{"formula": "Ni2SiO4", "sg": "Fd-3m, no. 227", "case": "under biaxial strain of -2.4% in the (111) plane", "observed": "unstrained Ni2SiO4 (Pnma): ordered moment = 2.03 μB (for Ni, 2 K, neutron powder diffraction)", "xc": "DFT-PBEsol", "largest spin moment on one atom [μB]": 1.560, "energy relative to the unstrained cell [meV/atom]": 11.80, "mean in-plane stress, positive in tension [GPa]": -8.390}